Computed values

r2SCAN+rVV10 run on SnMgS2 in P4/nmm, No. 129, pressurized to 2 GPa finished: calculated smallest direct gap = 1.449 eV
PBE run on Pb6SeTe5 in C2/m, No. 12, biaxial ε∥ = +1.2%, (100) plane finished: calculated smallest direct gap = 0.748 eV
HSE06@PBE run on ordered In0.25Ga0.75N in Pmn21, No. 31 finished: calculated smallest direct gap = 2.183 eV [experiment: In0.25Ga0.75N (alloy, P63mc): band gap = 2.55 eV (film, 105 nm, 295 K, optical transmission)]
LDA run on GeBiSb3Te7 in P3m1, No. 156, (0001) plane strained biaxially by +1.5%, remaining dimensions unchanged finished: calculated smallest direct gap = 0.285 eV